Computed values

When CuPt-ordered Ga2PAs (R3m) is calculated with CHGNet 0.3.0 (machine-learned potential), the volume per atom is 22.0 Å^3/atom.

We ran DFT-PBEsol on the cesium rubidium silver bromide CsRbAg₂Br₆ (P4/mmm) (67% unlike-species pairs, P4/mmm ordering) and found that its volume per atom is 30.1 Å^3/atom.

When Cd5PbS5Te (P3m1) is calculated with MACE-MPA-0 (machine-learned potential), the volume per atom is 29.5 Å^3/atom.

We ran DFT-PBEsol on Y₃Co₃In intermetallic (Cmcm) and found that its volume per atom is 19.1 Å^3/atom.

We ran DFT-PBEsol on MnIrCoAl intermetallic (P4/nmm) (ε_[001] = +2.4%, uniaxial) and found that its volume per atom is 12.6 Å^3/atom.

We ran BEEF-vdW on CdTl₄P₄Se (R3m) (ε_[1-100] = +2.4%, uniaxial) and found that its volume per atom is 29.9 Å^3/atom.

We ran DFT-PBEsol on the calcium niobium sulfide CaNb₂S₆ (C2/m) (ε_[100] = -3%, uniaxial) and found that its volume per atom is 23.5 Å^3/atom.

As measured, unstrained Co (P63/mmc) has a volume of 11.08 Å³/atom (diffraction). We ran DFT-PBEsol on hcp cobalt metal (ε_[1-100] = -1.6%, uniaxial) and found that its volume per atom is 10.2 Å^3/atom.

We ran PET-MAD-S 1.6 (machine-learned potential) on Hg4Zn2S3Te3 (P3m1) and found that its volume per atom is 28.3 Å^3/atom.

Measurements on C2H3N (Cmc21) at ambient pressure find a volume of 10.74 Å³/atom (206 K, diffraction). When β-acetonitrile (methyl cyanide) (4 GPa) is calculated with r2SCAN+D3(BJ), the volume per atom is 7.9 Å^3/atom.

We ran PET-OMat-S (machine-learned potential) on Ru₇Al₂ intermetallic (P-3m1) and found that its volume per atom is 14.0 Å^3/atom.

When the barium scandium rhodium oxide BaScRhO₆ (P-31c) is calculated with DFT-r2SCAN, the volume per atom is 15.5 Å^3/atom.

We ran DFT-r2SCAN on AsInO3 (Pnma) and found that its volume per atom is 12.6 Å^3/atom.

When Ta₄IrZn₃ intermetallic (Pmmm) is calculated with DFT-HSE06, the volume per atom is 15.9 Å^3/atom.

We ran DFT-r2SCAN on Ba₂Cu₂PAs (P-6m2) and found that its volume per atom is 24.2 Å^3/atom.

We ran PET-OMAD-S (machine-learned potential) on ZrNbCAs (P-3m1) ((10-10) in-plane biaxial strain of +2.4%) and found that its volume per atom is 15.4 Å^3/atom.